Computed values

optB88-vdW gives a 2D sheet of stannic selenide (SnSe₂) (using the ZrSe₂ cell parameters) an E_vac − E_VBM of 6.05 eV.
vdW-DF-C09 gives FeMoPBi (space group Pm) (using the FeMoPSb cell parameters) a DOS near EF (about ±0.2 eV) of 0.712 states/eV per atom, a spin polarization near the Fermi level of -17.60 % and a largest local spin magnetic moment μ_spin of 0.359 μB.
HSE06@PBE gives Zr₂LaNaO₆ (space group Pmm2) (P = 6 GPa) a computed band gap of 5.42 eV.
PET-OMat-S+D3(BJ) (machine-learned potential) predicts that HgMn₃S₃Se (space group Pm) has a wavenumber of the lowest-lying optical phonon at the Brillouin zone centre (negative if imaginary) of 21.57 1/cm.
r2SCAN meta-GGA gives NbZrTi₂Ge₂Si₆ (space group C222) (biaxial ε∥ = +0.8%, (010) plane) a DOS near EF (about ±0.4 eV) of 0.281 states/eV per atom, an E(ε) − E(0) of 1.744 meV atom⁻¹ and a ⟨σ∥⟩ (tension positive) of 2.306 GPa.
DFT (PBEsol) gives Al₂CuPt (space group P2/m) (biaxial ε∥ = +3%, (001) plane) a mean atomic volume of 14.5 Å^3/atom.
DFT (PBE) gives Ba2ZrTiO6 (space group P4/mmm) (-2.4% biaxial strain in the (110) plane) (remark: doubtful) an E(ε) − E(0) of 17.79 meV atom⁻¹.
DFT (PBEsol) predicts that ZnNiLa₂Sb₄ (space group P4̄m2) (biaxial ε∥ = -0.8%, (110) plane) has a DOS near EF (about ±0.2 eV) of 0.329 states/eV per atom, an E(ε) − E(0) of 1.320 meV atom⁻¹ and a ⟨σ∥⟩ (tension positive) of -1.064 GPa.
rev-vdW-DF2 predicts that lead zirconium oxide (PbZrO₃) (space group Amm2) has a mean atomic volume of 14.7 Å^3/atom. In experiments on it, the volume is 14.36 Å³/atom (diffraction).
DFT (PBEsol) predicts that Zr4CAs4 (space group I4/mmm) has a mean atomic volume of 25.8 Å^3/atom.
rev-vdW-DF2 gives Na3SbS4 (space group I-43m) (+1% uniaxial strain along [111]) a computed band gap of 1.66 eV.
DFT (PBEsol) gives ordered W₀.₅Mo₀.₅O₃ (space group P4mm) (biaxial ε∥ = -1.6%, (001) plane) a lattice constant a of 5.219 angstrom, a density of 5.679 g/cm3, an average nearest-neighbor distance ⟨dNN⟩ of 1.802 angstrom, a longest Mo bond length in the first coordination shell of 1.870 angstrom and a strain perpendicular to the (001) plane of 1.771 %.
DFT-LDA predicts that NiPtSi₂ (space group Pmc2₁) has a longest Si bond length in the first coordination shell of 2.738 angstrom.
PBE0@PBE predicts that a sheet of HfZrS2Se2 (+0.75% biaxial strain in its plane) has a computed smallest direct gap of 2.454 eV.
DFT-LDA gives AlIn₆As₄Sb₃ (space group Imm2) (biaxial ε∥ = +1%, (001) plane) a lattice constant a of 4.413 angstrom, a unit cell dimension b of 4.428 angstrom, a lattice constant c of 42.36 angstrom, a density of 5.540 g/cm3, an average nearest-neighbor distance ⟨dNN⟩ of 2.653 angstrom and a shortest In nearest-neighbour distance of 2.639 angstrom.
revPBE gives orthorhombic perovskite potassium metaniobate (shear strain of +3% between the [001] and [010] directions) a computed smallest direct gap of 2.967 eV.
PET-OMat-S (machine-learned potential) predicts that Ga₅Li₁₈Si₃ (space group P3m1) has a bulk modulus K of 31 GPa.
DFT (PBE) predicts that Ge2STe (space group Pm) (+1.6% biaxial strain in the (001) plane, other dimensions held) has a wavenumber of the lowest-lying optical phonon at the Brillouin zone centre (negative if imaginary) of 61.93 1/cm.
DFT (PBE) predicts that aluminium arsenide (AlAs) (biaxial ε∥ = -2%, (001) plane) has a computed smallest direct gap of 1.856 eV. In the lab, unstrained AlAs (F-43m) shows a smallest direct gap of 3.0 eV (298 K).
PET-OMat-S+D3(BJ) (machine-learned potential) predicts that Ga8TeSe7 (space group P3m1) (-2.4% biaxial strain in the (0001) plane) has a mean atomic volume of 24.3 Å^3/atom.
rVV10 gives Mg4ZrN4 (space group P-43m) (+1.5% biaxial strain in the (001) plane, other dimensions held) a mh* (harmonic average over directions) of 1.250 m0.
MACE-MPA-0 (machine-learned potential) predicts that orthorhombic tridymite (silicon(IV) oxide) (space group C222₁) (biaxial ε∥ = +1.5%, (001) plane) has an E(ε) − E(0) of 1.452 meV atom⁻¹ and a ⟨σ∥⟩ (tension positive) of 0.967 GPa.
DFT (PBEsol) predicts that Ge3Si (space group Cm) (+3% biaxial strain in the (001) plane) has a lattice constant a of 13.56 angstrom, a unit cell dimension b of 4.100 angstrom, a lattice constant c of 11.06 angstrom, a density of 4.421 g/cm3, an average nearest-neighbor distance ⟨dNN⟩ of 2.441 angstrom and a shortest Ge nearest-neighbour distance of 2.422 angstrom.
WC predicts that ordered Ga₀.₂₅Al₀.₇₅N (space group P4̄3m) (biaxial ε∥ = -1%, (001) plane) has an E(ε) − E(0) of 1.947 meV atom⁻¹ and a ⟨σ∥⟩ (tension positive) of -2.796 GPa.
vdW-DF-cx predicts that GaB₅N₃As₃ (space group Cm) (remark: doubtful: it includes the strain energy of another functional's geometry) has a heat of formation of -0.20 eV atom⁻¹.
DFT (PBE) gives W₂TaSi₆ (space group C222) a mean atomic volume of 14.0 Å^3/atom.
DFT (PBE) gives Au₂P₃ (space group C2/m) (P = 6 GPa) a longest Au bond length in the first coordination shell of 2.330 angstrom and a volume change of -6.285 %.
DFT (PBE) predicts that GaAlAsBi (space group Pmm2) has a mean atomic volume of 28.2 Å^3/atom.
r2SCAN meta-GGA gives ordered Ge₀.₅Si₀.₅O₂ (space group P2) (under uniaxial strain of -1% in the [001] direction) (remark: without LO-TO splitting) a highest optical phonon frequency at Γ of 1119 1/cm.
DFT (PBEsol) gives β′-AgMg a lattice constant a of 3.282 angstrom, a density of 6.208 g/cm3, an average nearest-neighbor distance ⟨dNN⟩ of 2.842 angstrom, a shortest Ag nearest-neighbour distance of 2.842 angstrom and a longest Ag bond length in the first coordination shell of 2.842 angstrom. In the lab, it shows a = 3.313 Å (295 K) and a density of 6.013 g/cm³ (beta', single crystal, 350 K).
DFT (PBEsol) predicts that lutetium nickel borocarbide (LuNi₂B₂C) (space group I4/mmm) has a mean atomic volume of 10.3 Å^3/atom.
DFT-LDA predicts that Cu₂AgPd (space group P4/mmm) (biaxial ε∥ = +1.5%, (001) plane) has a DOS near EF (about ±0.2 eV) of 0.270 states/eV per atom and an average band velocity magnitude at EF of 8.569 10⁵ m/s.